Calculated properties

fcc Cu / PBEsol / density of states N(E) averaged over approximately E_F ± 0.2 eV 0.299 states/eV per atom / avg. Fermi velocity v_F 10.85 10⁵ m/s / Voigt–Reuss–Hill shear modulus 60.03 GPa / modulus of elasticity (Hill average) 160.9 GPa / C11 209.0 GPa / C12 147.6 GPa [lab value: shear modulus 46 GPa (fcc), Young's modulus 130 GPa (fcc, 298 K), C11 170 GPa (single crystal, 300 K, ultrasonic pulse-echo), C12 122 GPa (cubic, single crystal, 298 K, adiabatic)]
Si₄GeC₃ (P4̄3m), (110) in-plane biaxial strain of -1% / LDA (remark: doubtful) / density of states N(E) averaged over approximately E_F ± 0.2 eV 0.108 states/eV per atom
RhCoAl₂ (P4/mmm), +1.5% uniaxial deformation along [100] / LDA / density of states N(E) averaged over approximately E_F ± 0.2 eV 0.404 states/eV per atom / avg. Fermi velocity v_F 3.642 10⁵ m/s
TaNb₂VC₃ (R3m) / BLYP / density of states N(E) averaged over approximately E_F ± 0.2 eV 0.479 states/eV per atom
antiperovskite Cr3GaN (Pm-3m), +3% uniaxial strain along [111], other dimensions held / TPSS / density of states N(E) averaged over approximately E_F ± 0.2 eV 1.051 states/eV per atom
InCd3 (Pm-3m) / r2SCAN / density of states N(E) averaged over approximately E_F ± 0.2 eV 0.326 states/eV per atom / avg. Fermi velocity v_F 14.79 10⁵ m/s / C11 82.80 GPa / C12 35.79 GPa / C44 -1.41 GPa
ZrTi3Si4 (Pmm2) / PBE / density of states N(E) averaged over approximately E_F ± 0.2 eV 0.475 states/eV per atom
PtFe (I4₁/amd) / PBEsol / density of states N(E) averaged over approximately E_F ± 0.2 eV 0.887 states/eV per atom / avg. Fermi velocity v_F 3.042 10⁵ m/s / near-E_F spin polarization -53.55 % / highest spin moment of any atom 2.837 μ_B / Drude plasma energy ħω_p averaged over directions 5.311 eV / ab-plane unscreened plasma frequency 5.117 eV [lab value: PtFe (chemically ordered): ordered moment 2.8 μB (for Fe, neutron diffraction)]